First-principles data

With r²SCAN, we obtain for KSrRu2O6 (potassium strontium ruthenium oxide) in I4/mmm, no. 139 a volume of 12.0 Å³ per atom.

With r2SCAN+rVV10, we obtain for Ba2BiI (barium bismuth iodide) in R-3m, no. 166 a volume of 46.1 Å³ per atom.

Calculations on CsNaZrO3 in Cmcm with r2SCAN+rVV10 yield a volume of 17.2 Å³ per atom.

Calculations on Nb4OsN3H2 in P-6m2, no. 187 (spin polarisation off) with r²SCAN yield a volume of 10.3 Å³ per atom.

With r²SCAN, we obtain for MgScGaO4 (magnesium scandium gallium oxide) in R3m, no. 160 a volume of 11.2 Å³ per atom.

With r2SCAN+rVV10, we obtain for PtBrCl in Pmn21 a volume of 24.4 Å³ per atom.

Calculations on LaHF2 in Fm-3m, no. 225 (spin polarisation off) with GGA-PBE yield a volume of 12.5 Å³ per atom.

Calculations on Cu4In in I4/m with r²SCAN yield a volume of 13.3 Å³ per atom.

Experimentally, Pd5AlI2 (I4/mmm) has a volume of 20.07 Å³/atom (diffraction). Calculations on Pd5AlI2 (palladium aluminum iodide) in I4/mmm, no. 139 with GGA-PBE yield a volume of 22.3 Å³ per atom.

Calculations on Lu3Se4Cl in Cc, no. 9 with GGA-PBE yield a volume of 28.0 Å³ per atom.

In experiments on Tl4V2O7 (P-3m1), the volume is 18.17 Å³/atom (293 K, diffraction). With r²SCAN, we obtain for Tl4V2O7 in P-3m1 a volume of 18.3 Å³ per atom.

Calculations on PbCaTeO6 in P42nm, no. 102 with r2SCAN+rVV10 yield a volume of 13.2 Å³ per atom.

With GGA-PBE, we obtain for rubidium pentafluoroantimonate(III) in Cmcm, no. 63 a volume of 20.9 Å³ per atom.

Measurements on CaPtO3 (Cmcm) find a volume of 11.40 Å³/atom (diffraction). Calculations on CaPtO3 (calcium platinum oxide) in R-3, no. 148 with r2SCAN+rVV10 yield a volume of 12.6 Å³ per atom.

Calculations on PdGeF8 in Imm2, no. 44 with GGA-PBE yield a volume of 12.8 Å³ per atom.

Calculations on Ba2K2OTe2 in I4/mmm, no. 139 with r²SCAN yield a volume of 36.4 Å³ per atom.